Q: What does GGA-PBEsol give for Ac1 As4 K2 La1 Li4 [C2/m, #12] ((001) biaxial strain, ε = +0.5%)?
A: The theoretical E<sub>gap</sub> is 0.98 eV.

Task: estimate the GGA-PBEsol result for SrRu2O6 [P-31m] (-0.8% biaxial strain in the (10-10) plane) (remark: without LO-TO splitting).
Answer: highest optical phonon frequency at Γ 656 cm-1
In experiments on unstrained SrRu2O6 (layered hexagonal, Ru honeycomb, P-31m), the highest zone-centre phonon is 632.5 cm⁻¹ (powder, 300 K, polarized Raman).

Task: estimate the TASK result for CsKPdO<sub>2</sub> (cesium potassium palladium oxide) [C2/m, #12] (remark: doubtful).
Answer: hole effective mass (harmonic mean over directions) 1.891 mₑ

Task: estimate the r²SCAN result for Ba4SSe3 [R-3m] (remark: without LO-TO splitting).
Answer: highest optical phonon frequency at Γ 213 cm-1